Calculated properties

We ran GGA-PBE on tetragonal YSc₄AlN₆ in #99 (remark: doubtful: it includes the strain energy of another functional's geometry) and found that its E_f is -1.6 eV/atom.

We ran SevenNet-0+D3(BJ) (machine-learned potential) on orthorhombic ordered Ga₂Sn₀.₅Si₀.₅O₅ in #38 and found that its cell volume per atom is 11 Å^3/atom.

When cubic Ga₄P in #215 is calculated with GGA-PBE, the density of states N(E) averaged over approximately EF ± 0.2 eV is 0.364 states/eV per atom.

When cubic tungsten trioxide is calculated with rev-vdW-DF2, the structural energy difference relative to the P6/mmm form is -7.41 meV per atom.

We ran WC on tetragonal Ba₂BiNbO₆ in #123 and found that its cell volume per atom is 16 Å^3/atom.

When trigonal ordered Hg₀.₂₅Zn₀.₇₅S₀.₅Te₀.₅ in #156 is calculated with PET-MAD-S 1.6 (machine-learned potential), the cell volume per atom is 26 Å^3/atom.

When monoclinic GeSiN₂O in #8 (+3% uniaxial strain along [010]) is calculated with GGA-PBE, the hole effective mass (harmonic mean over directions) is 2.342 m_e and the uniaxial stress (+ tensile, − compressive) is 6.439 GPa.

When cubic diruthenium phosphide (Ru₂P) in #225 is calculated with optB86b-vdW (remark: without LO-TO splitting), the top zone-centre optical mode is 361 cm^-1.

We ran optB88-vdW on trigonal ordered Cd₀.₅Zn₀.₅Te in #156 and found that its hole effective mass (harmonic mean over directions) is 0.189 m_e.

We ran GGA-PBEsol on tetragonal Zr₂TiMoN₄ in #119 (-2% biaxial strain in the (001) plane) and found that its density of states N(E) averaged over approximately EF ± 0.2 eV is 0.524 states/eV per atom, its strain-induced change in total energy is 19.86 meV per atom and its average of the two in-plane principal stresses (tension taken as positive) is -15.62 GPa.

We ran GGA-PBEsol on Sr2HfTiO6 in Amm2 (-1% biaxial strain in the (001) plane) and found that its d_max from Ti to its first coordination shell is 1.901 Å and its (001) out-of-plane strain is 0.808 %.

When trigonal ordered In₀.₅Ga₀.₅P₀.₅Sb₀.₅ in #156 (at 1.5 GPa) is calculated with PET-OMAD-S+D3(BJ) (machine-learned potential), the lowest zone-centre optic mode frequency (negative when imaginary) is 36.76 cm^-1.

When Rb2Pt3S4 in Fmmm is calculated with r²SCAN, the mass density is 6.429 g/cm³, the average nearest-neighbor distance ⟨dNN⟩ is 2.625 Å, the lattice constant a is 6.408 Å, the unit-cell edge length b is 10.92 Å, the unit-cell parameter c is 13.05 Å and the average distance from the Pt site to its 4 nearest neighbors is 2.359 Å. In experiments on it, a = 6.39, b = 10.84, c = 13.3 Å (diffraction, on the paper's own axes).

We ran GGA-PBEsol on W2MoSi6 in C222 (+0.8% biaxial strain in the (100) plane) and found that its strain-induced change in total energy is 2.704 meV per atom and its average of the two in-plane principal stresses (tension taken as positive) is 4.103 GPa.

We ran GGA-PBEsol on beta-tin nitride in #176 (remark: doubtful) and found that its E_f is 0.2 eV/atom.

We ran revTPSS on monoclinic Pt₂PdNiSi₄ in #6 and found that its density of states N(E) averaged over approximately EF ± 0.2 eV is 0.275 states/eV per atom.

When PtS in P42/mmc (+2% biaxial strain in the (001) plane) is calculated with GGA-PBEsol (remark: doubtful), the calculated Eg (direct) is 0.486 eV. As measured, unstrained PtS (P42/mmc) has an optical gap of 0.8 eV (298 K).

We ran GGA-PBE on orthorhombic tantalum pentoxide (Ta₂O₅) in #65 and found that its lattice constant a is 3.859 Å, its unit-cell edge length b is 13.12 Å, its unit-cell parameter c is 3.877 Å, its mass density is 7.479 g/cm³, its average nearest-neighbor distance ⟨dNN⟩ is 1.942 Å and its shortest O nearest-neighbour distance is 1.908 Å. As measured, Ta2O5 (α, tetragonal) has a density of 8.37 g/cm³.

When orthorhombic Rb₂SnO₂ in #19 (-1.5% biaxial strain in the (001) plane) is calculated with rVV10, the calculated Eg (direct) is 2.151 eV.

When tetragonal WPdGe in #129 is calculated with PET-OMAD-S (machine-learned potential), the lowest zone-centre optic mode frequency (negative when imaginary) is 74.46 cm^-1.

When cadmium dolomite (Mg₀.₅Cd₀.₅CO₃) (+5.4% shear strain between [1-100] and [0001]) is calculated with PBE+D3(BJ) (remark: doubtful), the hole effective mass (harmonic mean over directions) is 2.844 m_e.

When tetragonal ordered HgS₀.₅Te₀.₅ in #115 (-0.5% biaxial strain in the (001) plane) is calculated with Stillinger-Weber (force field), the strain-induced change in total energy is 0.219 meV per atom and the average of the two in-plane principal stresses (tension taken as positive) is -0.239 GPa.

We ran PBE+D2 on a sheet of indium monosulfide (InS) and found that its VBM depth below vacuum is 6.6 eV.

When hexagonal bismuth tellurochloride (BiTeCl) in #186 (+0.75% uniaxial strain along [0001]) is calculated with HSEsol, the calculated VBM–CBM gap is 1.7 eV. As measured, BiTeCl (P63mc) has a band gap of 0.77 eV (an absorption edge that doping may raise slightly, at 5 K, by infrared transmission, on thin flakes).

When tetragonal Ag₂YInS₄ in #82 is calculated with LDA, the lowest zone-centre optic mode frequency (negative when imaginary) is 27.70 cm^-1.

When 2H-WSSe in #186 is calculated with HSE06+D3(BJ), the calculated Eg (direct) is 2.246 eV. Experiment gives WSSe (alloy, P63/mmc) an optical gap of 1.77 eV (1 layer, micro-photoluminescence peak).

When a sheet of Zr2S2SeTe (+1.5% biaxial strain in its plane) is calculated with PET-MAD-S 1.6 (machine-learned potential), the strain-induced change in total energy is 4.702 meV per atom and the mean normal membrane stress (tension positive) is 1.173 N/m.

When tetragonal ordered Ge₀.₅Si₂.₅N₄ in #82 (+1.5% uniaxial strain along [110], other dimensions held) is calculated with GFN1-xTB (tight binding), the strain-induced change in total energy is 2.574 meV per atom and the uniaxial stress (+ tensile, − compressive) is 5.152 GPa.

We ran SevenNet-0 (machine-learned potential) on Cr2MoO9 in Cmmm and found that its G_VRH is 63.37 GPa and its isotropic Young's modulus in the Voigt–Reuss–Hill (VRH) scheme is 160.6 GPa.

We ran rev-vdW-DF2 on trigonal ordered W₀.₅Mo₀.₅Te₂ in #164 (-0.75% biaxial strain in the (0001) plane) and found that its hole effective mass (harmonic mean over directions) is 0.579 m_e, its strain-induced change in total energy is 1.459 meV per atom and its average of the two in-plane principal stresses (tension taken as positive) is -1.179 GPa.

We ran GGA-PBEsol on AuCoAs in P-62m and found that its cell volume per atom is 15 Å^3/atom.

When MnTe in P63/mmc (-0.5% biaxial strain in the (0001) plane) is calculated with r²SCAN, the magnetic moment is 0.0 μ_B/atom.